DFT-PBEsol predicts that IrNi3Au6Al2 (P3m1) has an energy of formation of -0.03 eV/atom.
evGW0@r²SCAN predicts that double perovskite Cs$_{2}$AgAsCl$_{6}$ (#225) (in the unit cell of Cs$_{2}$AgSbCl$_{6}$) has a calculated band gap of 2.75 eV.
DFT-PBEsol predicts that SnPTe$_{3}$ (#11) has a reflectance at 589 nm of 59.55 %, a refractive index at 589 nm of 4.141, an extinction coefficient at 589 nm of 3.811, a refractive index at 193 nm of 0.876 and an extinction coefficient at 193 nm of 2.061.
r²SCAN-L predicts that TaNb$_{6}$WC$_{4}$ (#156) ((0001) plane strained biaxially by +1%, remaining dimensions unchanged) has a density of states within about 0.4 eV of the Fermi level of 0.426 states/eV per atom.
DFT-HSE06 predicts that La$_{4}$Zn$_{2}$In (#166) (remark: without LO-TO splitting) has a top optical phonon of 132 cm-1.
DFT (LDA) gives InAlP$_{2}$ (#115) a calculated band gap of 1.48 eV. Experimentally, Al0.5In0.5P (alloy, F-43m) has a smallest direct gap of 2.69 eV (film, 5 K).
r²SCAN+D4 gives C$_{6}$H$_{8}$N$_{2}$ (#14) (remark: doubtful: it includes the strain energy of another functional's geometry) an energy of formation of -0.09 eV/atom.
DFT-PBEsol predicts that Mn2CoSi (I4/mmm) (remark: doubtful) has a volume of 10.8 Å³/atom.
DFT-PBEsol gives La$_{6}$GeTe$_{3}$S$_{2}$ (#12) (+2.4% [010] uniaxial strain) a volume of 29.6 Å³/atom.
HSE06+D3(BJ) gives NaHSe (#12) (remark: doubtful: it includes the strain energy of another functional's geometry) an energy of formation of -0.61 eV/atom. In experiments on NaHSe (phase not stated), the formation enthalpy is -27.8 kcal/mol (298 K).
rev-vdW-DF2 predicts that Ga$_{7}$AlTe$_{2}$Se$_{6}$ (#156) (-1% [1-100] uniaxial strain) has a hole mass (harmonic mean over directions) of 0.200 m_e, an energy relative to the unstrained cell of 0.760 meV/atom and a uniaxial stress, positive in tension of -0.782 GPa.
DFT-HSE06 gives BaNa4Y4 (I4/mmm) an energy of formation of 0.38 eV/atom.
PET-OMat-S (machine-learned potential) predicts that GdC$_{2}$ (#15) has a lowest optical phonon at the zone centre (negative if imaginary) of 89.52 cm⁻¹.
r²SCAN+D3(BJ) predicts that C$_{12}$H$_{12}$N$_{2}$Te$_{2}$ (#2) has a volume of 11.3 Å³/atom. As measured, it has a volume of 11.63 Å³/atom (93 K, diffraction).
DFT-HSE06 gives Cd$_{3}$Be$_{2}$Se$_{4}$Te (#44) a lattice constant a of 4.066 Å, a lattice constant b of 21.19 Å, a lattice constant c of 5.682 Å, a density of 5.419 g/cm³ and a mean distance to the nearest neighbour of 2.410 Å.
HSE12 gives cubic ScN ((110) in-plane biaxial strain of +0.75%) a calculated smallest direct gap of 2.327 eV, an energy relative to the unstrained cell of 1.920 meV/atom and a mean in-plane stress, positive in tension of 3.799 GPa. Measurements on unstrained ScN (rock-salt, Fm-3m) find a smallest direct gap of 2.1 eV.
HSE12s predicts that L10 NiFe has a density of states within about 0.2 eV of the Fermi level of 0.409 states/eV per atom, a spin polarisation near the Fermi level of -50.09 % and a largest spin moment on one atom of 3.405 μB. As measured, NiFe (alloy, Fm-3m) has an ordered moment of 2.6 μB (for Fe, neutron diffuse scattering).
optB88-vdW predicts that CuCoCl$_{3}$I (#1) (remark: doubtful: it includes the strain energy of another functional's geometry) has an energy of formation of -0.65 eV/atom.
DFT-r2SCAN gives Cs$_{2}$AgCuBr$_{6}$ (#139) ((001) in-plane biaxial strain of +3%) a strain normal to the (001) plane of -1.238 %.
DFT-HSE06 predicts that KAuPSe$_{3}$ (#12) has a calculated band gap of 2.05 eV. Experimentally, it has a band gap of 1.93 eV (powder, 295 K, diffuse reflectance absorption edge).
DFT-r2SCAN predicts that MnFeSn (#62) (remark: doubtful) has an energy of formation of 0.05 eV/atom.
MACE-MPA-0 (machine-learned potential) predicts that MnAu6Li (C2/m) has a lowest optical phonon at the zone centre (negative if imaginary) of 44.66 cm⁻¹.
DFT-HSE06 predicts that IrAuS$_{4}$ (#10) ((001) in-plane biaxial strain of +0.75%) has a longest distance from Ir to its first shell of neighbours of 2.376 Å and a strain normal to the (001) plane of -0.239 %.
DFT-r2SCAN gives RbIr$_{3}$O$_{6}$ (#12) (remark: doubtful: it includes the strain energy of another functional's geometry) an energy of formation of -0.95 eV/atom.
GW (G0W0@r²SCAN) gives MgZn4SeTe4 (R3m) a calculated smallest direct gap of 1.894 eV.
DFT-HSE06 gives Y$_{4}$SiO$_{8}$ (#12) a calculated band gap of 5.07 eV.
PBEsol+DMFT predicts that LiLuNiGe (#216) has a largest lasting moment of a d shell in the paramagnet of 0.032 μB and a largest instantaneous moment of a d shell of 0.987 μB.
DFT-PBEsol predicts that MnSnSb$_{2}$O$_{8}$ (#65) (remark: not the ground state) has a bulk modulus of 171 GPa.
MACE-MPA-0 (machine-learned potential) gives KLuTe$_{2}$ (#194) a bulk modulus of 26 GPa.
DFT-r2SCAN predicts that Zn$_{4}$Sn$_{2}$SeTe$_{5}$ (#156) (remark: doubtful: it includes the strain energy of another functional's geometry) has an energy of formation of -0.26 eV/atom.
DFT-r2SCAN predicts that K$_{5}$PdAgO$_{2}$ (#123) (+1% [001] uniaxial strain) has an energy relative to the unstrained cell of 0.462 meV/atom and a uniaxial stress, positive in tension of 0.601 GPa.
optPBE-vdW predicts that NaNdO2 (R-3m) (at 3 GPa) has a net moment of 0.75 μB/atom.